Computed values

formula	symmetry	system	functional	remark	result	measured
La2Sb4O8BrCl	I4/mmm, no. 139	-	DFT (PBEsol)	-	V/N 16.5 Å^3/atom	-
YSn3	I4/mmm	-	TM	-	DOS within ~0.4 eV of E_F 0.472 states/eV per atom	-
rutile tungsten dioxide	P42/mnm, no. 136	at p = 4.5 GPa	r2SCAN meta-GGA	-	DOS within ~0.2 eV of E_F 0.287 states/eV per atom	-
21H-silicon carbide	-	-	DD-RSH-CAM	-	calculated bandgap 2.77 eV	SiC (4H polytype, P63mc): band gap = 3.26 eV
Lu2FeGaC	P4/mmm, no. 123	-	DFT (PBEsol)	-	E_f -0.48 eV per atom	-
ilmenite cadmium metastannate	R-3, no. 148	-	OFR2	-	calculated E_g (direct) 1.357 eV	band gap = 3.07 eV (ilmenite)
BaCu2P2	P4/nmm, no. 129	biaxial ε_∥ = +1.5%, (001) plane	r2SCAN meta-GGA	-	DOS within ~0.2 eV of E_F 0.396 states/eV per atom; mean in-plane stress σ_∥ (positive = tensile) 2.130 GPa	-
CsLaSn2O6	P4/mmm, no. 123	[001] axis strained uniaxially by -0.5%	r2SCAN meta-GGA	-	avg. transverse strain ε_T 0.126 %	-
Mg6GeO8	Fm-3m, no. 225	biaxial ε_∥ = +1.6%, (001) plane	r2SCAN meta-GGA	-	calculated bandgap 4.98 eV	-
Pd4AgGa	Cmmm, no. 65	-	GAM	-	DOS within ~0.2 eV of E_F 0.363 states/eV per atom	-
Mg2Zn3S3Te2	R3m	-	MACE-MPA-0 (machine-learned potential)	-	E_f -0.88 eV per atom	-
ZrSeTe	P3m1, no. 156	-	rev-vdW-DF2	-	DOS within ~0.2 eV of E_F 0.276 states/eV per atom	-
Sr2CoB2O6	C2/m, no. 12	-	PBEsol+SOC	-	DOS within ~0.4 eV of E_F 0.353 states/eV per atom; max. atomic spin moment m_s 2.571 μB; max. abs. orbital moment on a single atom 0.253 μB	-
TiFe2Sn	P4/mmm, no. 123	-	MACE-MPA-0 (machine-learned potential)	-	E_f -0.14 eV per atom	-
ScPt5In2	I4/mmm, no. 139	biaxial ε_∥ = +0.75%, (001) plane	r2SCAN meta-GGA	-	strain along the (001) plane normal -0.891 %	-
WNiCoCu	F-43m	-	WC	doubtful	DOS within ~0.2 eV of E_F 0.958 states/eV per atom; max. atomic spin moment m_s 0.678 μB	-